1. Al2GaN3 (P4/nmm), +2.4% equibiaxial strain in (110), other strain components zero: DFT-r2SCAN ΔE vs. the undeformed cell 17.00 meV per atom, average in-plane stress (σ_xx + σ_yy)/2 (tensile > 0) 12.42 GPa
2. Al4CoAg3 (P4/mmm): DFT-PBEsol magnetic moment per atom 0.06 μ_B/atom
3. AgPt2Pd2Sr (Imm2): GAM atomic volume 19.9 A^3/atom
4. Ni7Ag (Fm-3m): DFT (LDA) spin polarisation of the electronic states near the Fermi level -75.00 %, largest local spin magnetic moment μ_spin 0.604 μ_B
5. CuRhHf4 (P4/mmm), cell parameters taken from Hf4RhAu: DFT-HSE06 calculated energy gap 0.00 eV
6. In2MgSe4 (I-42m): DFT-PBEsol formation enthalpy -0.71 eV per atom
7. LT-Mo2ZrO8, uniaxial strain ∥ [001]: -2%: DFT-r2SCAN ΔE vs. the undeformed cell 2.167 meV per atom, uniaxial stress (tension positive) -1.845 GPa
8. NiPd2Co (P4/mmm): PBEsol+DMFT maximum long-time d-shell magnetic moment in the paramagnetic phase 1.838 μ_B, largest instantaneous d-shell magnetic moment 1.971 μ_B
9. LuBaB2O6 (R-3): DFT-PBEsol lowest zone-center optical phonon frequency (negative if imaginary) 50.15 cm-1
10. B2AsSb (R3m), +1.5% uniaxial strain along [1-100]: DFT (LDA) atomic volume 15.5 A^3/atom
11. InBiO3 (R3c): PET-OMAD-S (machine-learned potential) bulk modulus B 99 GPa
12. TiSi (Cmcm): PET-OMAD-S (machine-learned potential) Voigt–Reuss–Hill shear modulus 86.94 GPa, Young's modulus E in the Hill approximation 217.0 GPa, Poisson's ratio (Hill) 0.248, longitudinal sound velocity v_l (polycrystalline) 7.732 km/s, shear sound speed (polycrystalline) 4.475 km/s, Θ_D (elastic) 606.1 K [experiment: TiSi (Pnma): Young's modulus = 255 GPa (polycrystal, nanoindentation at 50 mN)]
13. MoW3 (Immm), +1% biaxial strain in the (010) plane: PET-OMat-S (machine-learned potential) (remark: without LO-TO splitting) maximum zone-center phonon frequency (no LO-TO splitting) 240 cm-1
14. Ca6Se3O2 (C2/m), +0.5% biaxial strain in the (001) plane: r²SCANh calculated energy gap 0.75 eV
15. Au3Cr (Pm-3m), cell parameters taken from CrIr3: DFT-r2SCAN lowest zone-center optical phonon frequency (negative if imaginary) 138.5 cm-1
16. AgK2Rb3Sb2 (R-3m): DFT (LDA) calculated energy gap 0.95 eV
17. Ga3AlP3Sb (R3m), on the lattice of Ga3AlP3As: DFT-PBEsol (remark: without LO-TO splitting) maximum zone-center phonon frequency (no LO-TO splitting) 475 cm-1
18. Ba2RuN2 (I4/mmm): r²SCANh calculated energy gap 0.47 eV
19. Zr3NiO (Cmcm), +1% biaxial strain in the (001) plane: MACE-MPA-0 (machine-learned potential) (remark: without LO-TO splitting) maximum zone-center phonon frequency (no LO-TO splitting) 331 cm-1
20. 3R-MoS2, +2.4% [1-100]/[0001] shear strain: DFT (LDA) lowest zone-center optical phonon frequency (negative if imaginary) 290.3 cm-1
21. Ag2AuHf (I4/mmm): DFT-PBEsol near-Fermi-level density of states (DOS, window half-width ≈ 0.2 eV) 0.525 states/eV per atom, mean carrier speed at the Fermi energy 4.675 10⁵ m/s, Voigt–Reuss–Hill shear modulus 44.77 GPa, Young's modulus E in the Hill approximation 122.1 GPa, second-order elastic constant C11 187.6 GPa, second-order elastic constant C12 143.2 GPa
22. Cu2SiS2Se (Imm2): DFT-HSE06 calculated lowest direct band-gap energy E_dir 1.349 eV
23. In3Al2AsSb4 (R3m), at 4.5 GPa: SevenNet-l3i5 (machine-learned potential) (remark: without LO-TO splitting) maximum zone-center phonon frequency (no LO-TO splitting) 367 cm-1
24. 4H-Ge (P63/mmc), +1.2% (11-20) biaxial strain: Tersoff (force field) (remark: without LO-TO splitting) maximum zone-center phonon frequency (no LO-TO splitting) 327 cm-1 [experiment: Ge (Fd-3m): highest zone-centre phonon = 300 cm⁻¹ (at room temperature, by Raman spectroscopy, on intrinsic Ge)]